First-principles data

At the HSE03 level, monoclinic ordered ScMg0.5Cd0.5InO4 (No. 6) shows a calculated band gap of 2.80 eV.

At the r2SCAN level, tetragonal ordered W0.5Mo0.5O3 (No. 129) (biaxially strained by +1% in the (001) plane) shows a calculated band gap of 0.45 eV.

According to SCAN, Sr2MnO4 (I4/mmm) has a calculated band gap of 0.45 eV.

At the PW91 level, rhombohedral GaO3Sc (No. 161) (biaxially strained by +1% in the (0001) plane) shows a calculated band gap of 3.42 eV.

According to HSE06, cubic potassium niobium oxide (No. 221) has a calculated band gap of 2.77 eV.

According to GW (G₀W₀@PBE), monoclinic ordered YSc0.5In1.5N3 (No. 5) (+2.4% strain applied along the [001] axis) has a calculated band gap of 1.70 eV.

According to revPBE, Pb6O (P-31c) (-1% biaxial strain in the (0001) plane) has a calculated band gap of 0.00 eV.

At the HSE06@PBE level, a two-dimensional structure of In6S2Se3Te (+2.4% in-plane biaxial strain) shows a calculated band gap of 1.70 eV.

According to LDA, trigonal Be5CdSe6 (No. 156) has a calculated band gap of 1.34 eV.

At the PBE0@PBE level, monoclinic zinc metasilicate (No. 12) (+1% strain applied along the [010] axis) shows a calculated band gap of 5.30 eV.

At the HSE06 level, tetragonal GdNdO6V2 (No. 123) shows a calculated band gap of 0.00 eV.

According to PBE, tetragonal ordered PbTi0.5Hf0.5O3 (No. 123) has a calculated band gap of 1.57 eV.

According to PBEsol, orthorhombic ordered InAs0.2Sb0.8 (No. 44) (at the lattice parameters of Ga5AsSb4) has a calculated band gap of 0.22 eV.

At the r2SCAN level, cubic Heusler GaMnNi2 (+1.5% strain applied along the [111] axis) shows a calculated band gap of 0.00 eV. In experiments on unstrained GaMnNi2 (phase not stated), the band gap is 0 eV (metallic, no gap).

At the optB88-vdW level, trigonal MoSTaTe3 (No. 156) shows a calculated band gap of 0.00 eV.

According to PBE, orthorhombic Co7Fe (No. 69) (under biaxial strain of -3% in the (010) plane, other dimensions fixed) has a calculated band gap of 0.00 eV.

At the HSE06@PBE level, CdPbO2 (P4mm) (at 4.5 GPa) shows a calculated band gap of 1.95 eV.

At the HSE06 level, HfZrO4 (I41md) shows a calculated band gap of 5.36 eV.

At the HSEsol level, orthorhombic GeHfO8Zr2 (No. 25) shows a calculated band gap of 2.20 eV.

According to GW (G₀W₀@PBEsol), hexagonal AlO6ScY2 (No. 187) has a calculated band gap of 5.54 eV.

At the PBE level, trigonal PbSiSn (No. 156) shows a calculated band gap of 0.00 eV.

At the r2SCAN level, rhombohedral yttrium monoaluminate (No. 167) shows a calculated band gap of 5.67 eV.

At the r2SCAN+rVV10 level, demicheleite-(Cl) (BiSCl) (Pnma) (-4.5% uniaxial strain along [010], other dimensions held) shows a calculated band gap of 2.17 eV. Experimentally, unstrained BiSCl (Pnma) has a band gap of 1.89 eV (experimental value quoted from Springer Materials).

At the HSE06@PBE level, monoclinic Ga5InP6 (No. 8) shows a calculated band gap of 2.22 eV.

According to LDA, trigonal ordered Hg0.25Zn0.75S (No. 156) (biaxially strained by -1.5% in the (0001) plane) has a calculated band gap of 0.67 eV.

At the WC level, trigonal S4SnTi (No. 156) shows a calculated band gap of 0.34 eV.

At the PBEsol level, cubic CaHfO6PbSn (No. 216) shows a calculated band gap of 3.30 eV.

According to r2SCAN, trigonal GaIn2N3 (No. 164) (under biaxial strain of +2.25% in the (10-10) plane, other dimensions fixed) has a calculated band gap of 0.77 eV.

At the HSE06@PBE level, monoclinic ordered Ge0.5Si0.5O2 (No. 3) (at the lattice parameters of SnSiO4) shows a calculated band gap of 5.48 eV.

At the PBEsol level, tetragonal CoGeRuSi (No. 99) (biaxially strained by -3% in the (110) plane) shows a calculated band gap of 0.00 eV.

At the PBE0 level, rock salt strontium monoselenide (uniaxial strain ∥ [001]: +2.4%, transverse dimensions constant) shows a calculated band gap of 4.18 eV. As measured, unstrained SrSe (NaCl structure, Fm-3m) has a band gap of 3.81 eV (2 K, indirect, X-Gamma).

At the LDA level, monoclinic LuO7Si2Y (No. 5) shows a calculated band gap of 4.52 eV.